[PBE0] calcite CaCO3 in R-3c: lattice constant a = 5.002 Å, lattice constant c = 17.146 Å [experiment: a = 4.989, c = 17.044 Å (calcite, powder, 300 K, energy-dispersive XRD)]